DFT results

compound	space group	theory	cell volume per atom [Å³/atom]	observed
double perovskite AlLiNa2H6	-	r2SCAN	9.7	-
RaPtP	P-6m2	r2SCAN	25.5	-
tetragonal Ni2CsSe2	I4/mmm, no. 139	PBE	23.4	-
La3Ni2B2N3	I4/mmm	r2SCAN	14.1	volume = 14.38 Å³/atom (diffraction)
hexagonal SnTa3RbSb4	P6/mmm, no. 191	r2SCAN+rVV10	29.0	-
monoclinic Cu2Pb3Si2S8	C2, no. 5	r2SCAN+rVV10	23.0	-
rhombohedral SnTiO3	R-3c, no. 167	r2SCAN	11.9	-
tetragonal PtAc2As	P4/mmm, no. 123	r2SCAN	31.8	-
cubic AuYCa	F-43m, no. 216	r2SCAN	29.3	-
orthorhombic CdPb2F6	Immm, no. 71	r2SCAN	15.8	-
cubic AcLiTe2	Fm-3m, no. 225	r2SCAN+rVV10	30.8	-
monoclinic ZrK2F6	C2/c, no. 15	r2SCAN	14.4	volume = 14.49 Å³/atom (295 K, diffraction)
hexagonal NiReP	P-62m, no. 189	r2SCAN	11.8	-
tetragonal NiHf2	I4/mcm, no. 140	r2SCAN	17.7	volume = 17.95 Å³/atom (diffraction)
hexagonal CuBaSi	P6_3/mmc, no. 194	PBE	25.3	-
orthorhombic Zn2Pb5F14	Cmce, no. 64	r2SCAN	14.2	-